Q: What does optB86b-vdW give for ferroelectric LiTaO₃ in R3c?
A: The volume per atom is 10.6 Å^3/atom.
Experiment gives LiTaO3 (R3c) a volume of 10.56 Å³/atom (diffraction).

Q: What does AM05 give for Ba6Al4(B6O13)(B6O14)(BO3)2 in P-1?
A: The volume per atom is 12.7 Å^3/atom.
When it is measured, the volume is 12.44 Å³/atom (290 K, diffraction).

Q: What does AM05 give for CoSb2O6 in P42/mnm?
A: The volume per atom is 11.4 Å^3/atom.
Experiment gives CoSb2O6 (P42/mnm) a volume of 11.14 Å³/atom (diffraction).

Q: What does r²SCANh give for Bi4O3(BO3)2 in P21/c?
A: The volume per atom is 13.6 Å^3/atom.
Measurements on Bi4O3(BO3)2 (P21/c) find a volume of 13.55 Å³/atom (diffraction).

Task: estimate the revPBE result for Lu₅Si₃ in P6₃/mcm.
Answer: volume per atom 22.9 Å^3/atom
Experiment gives it a volume of 22.35 Å³/atom (diffraction).

Task: estimate the AFQMC result for ScAlO₃ perovskite in Pnma (at the r2SCAN geometry) (remark: in a supercell of 20 atoms, carried to the infinite crystal by the RPA).
Answer: volume per atom 9.3 Å^3/atom
As measured, ScAlO3 (Pnma) has a volume of 9.30 Å³/atom (diffraction).

Q: What does PBE0 give for rock-salt EuS?
A: The volume per atom is 26.6 Å^3/atom.
As measured, EuS (Fm-3m) has a volume of 26.58 Å³/atom (diffraction).

Q: What does r2SCAN meta-GGA give for rutile CrO2 in P42/mnm?
A: The volume per atom is 9.4 Å^3/atom.
Measurements on it find a volume of 9.50 Å³/atom (diffraction).

Task: estimate the PBE+D3 result for hcp Ho.
Answer: volume per atom 30.1 Å^3/atom
In the lab, Ho (P63/mmc) shows a volume of 31.12 Å³/atom (diffraction).

Q: What does PBE0 give for α-Fe₂O₃?
A: The volume per atom is 10.0 Å^3/atom.
Measurements on it find a volume of 10.09 Å³/atom (diffraction).

Q: What does RPBE give for MnP-type PdGe in Pnma?
A: The volume per atom is 17.0 Å^3/atom.
Experiment gives PdGe (Pnma) a volume of 15.75 Å³/atom (diffraction).

Task: estimate the r²SCAN0 result for ZnTa₂O₆ in P4₂/mnm.
Answer: volume per atom 11.3 Å^3/atom
Experimentally, ZnTa2O6 (Pbcn) has a volume of 11.32 Å³/atom (diffraction).

Task: estimate the revTPSS result for B1 TiC.
Answer: volume per atom 10.1 Å^3/atom
When TiC (Fm-3m) is measured, the volume is 10.13 Å³/atom (diffraction).

Task: estimate the DFT (PBE) result for K4Ge(P2S6)2 in C2/c.
Answer: volume per atom 28.8 Å^3/atom
Experimentally, it has a volume of 25.91 Å³/atom (293 K, diffraction).

Task: estimate the DFT (PBEsol) result for ScCl₃ in R-3.
Answer: volume per atom 27.6 Å^3/atom
Experiment gives it a volume of 26.11 Å³/atom (293 K, diffraction).

Q: What does rev-vdW-DF2 give for monticellite (CaMgSiO4) in Pnma?
A: The volume per atom is 12.2 Å^3/atom.
Experiment gives CaMgSiO4 (Pnma) a volume of 12.20 Å³/atom (diffraction).